Calculated properties

r2SCAN meta-GGA predicts that intermetallic VPt$_{2}$Al$_{4}$ in R$\bar{3}$m has a volume of 15.4 Å³ per atom. r2SCAN meta-GGA gives Rb$_{2}$CaP$_{4}$O$_{12}$ in I$\bar{4}$ a volume of 14.9 Å³ per atom. r2SCAN+rVV10 predicts that strontium cerium bromide (SrCeBr$_{6}$) in C2/c has a volume of 37.6 Å³ per atom. r2SCAN+rVV10 gives TeF$_{4}$ in C2/c a volume of 15.8 Å³ per atom. Experiment gives TeF4 (P212121) a volume of 16.07 Å³/atom (diffraction). r2SCAN+rVV10 predicts that UHSBr in R3m has a volume of 21.0 Å³ per atom. r2SCAN meta-GGA predicts that Sr2Rh2Ga in Immm has a volume of 22.9 Å³ per atom. r2SCAN meta-GGA predicts that Sc$_{6}$TeO$_{12}$ in R$\bar{3}$ has a volume of 11.4 Å³ per atom. r2SCAN meta-GGA predicts that zirconium niobium germanide (Zr$_{2}$Nb$_{3}$Ge$_{4}$) in P2$_{1}$/c has a volume of 17.6 Å³ per atom. r2SCAN+rVV10 predicts that barium platinum antimonide (BaPt$_{2}$Sb) in R$\bar{3}$m has a volume of 25.3 Å³ per atom. r2SCAN meta-GGA predicts that ThAgSn in P63/mmc has a volume of 25.4 Å³ per atom. r2SCAN meta-GGA gives silver gold chromium selenide (AgAuCr$_{2}$Se$_{4}$) in P$\bar{6}$m2 a volume of 22.6 Å³ per atom. r2SCAN meta-GGA predicts that Ti5MoFe4 in P4/mmm has a volume of 13.3 Å³ per atom. r2SCAN meta-GGA predicts that intermetallic Pd$_{12}$Sn$_{3}$Bi in P4/mmm has a volume of 16.3 Å³ per atom. r2SCAN+rVV10 predicts that C$_{18}$H$_{8}$N$_{4}$Se$_{2}$Te$_{2}$ in P$\bar{1}$ has a volume of 13.0 Å³ per atom. In experiments on it, the volume is 13.64 Å³/atom (296 K, diffraction). r2SCAN+rVV10 gives C$_{12}$H$_{14}$MgN$_{4}$O$_{10}$ in P$\bar{1}$ a volume of 9.1 Å³ per atom. When it is measured, the volume is 9.51 Å³/atom (292 K, diffraction). r2SCAN meta-GGA predicts that AgZn5 in Amm2 has a volume of 14.6 Å³ per atom. r2SCAN meta-GGA predicts that Mn2Ni3Pd3 in Pmmm has a volume of 13.1 Å³ per atom. r2SCAN meta-GGA predicts that Zr3TiAu4 in P4mm has a volume of 19.2 Å³ per atom. r2SCAN meta-GGA gives AgCO$_{3}$ in C2/c a volume of 11.7 Å³ per atom. r2SCAN+rVV10 gives FrYTe4 in P4/nbm a volume of 37.6 Å³ per atom. r2SCAN+U+rVV10 predicts that Cu(BF$_{4}$)$_{2}$ in C2/m has a volume of 11.2 Å³ per atom. r2SCAN meta-GGA gives intermetallic Mo$_{2}$Pd$_{9}$Zn in P4/mmm a volume of 14.8 Å³ per atom. r2SCAN+rVV10 gives C$_{16}$H$_{22}$O$_{2}$ in P$\bar{1}$ a volume of 8.2 Å³ per atom. r2SCAN meta-GGA gives ordered CuGe$_{0.5}$Si$_{0.5}$As$_{2}$ in I$\bar{4}$ a volume of 20.8 Å³ per atom.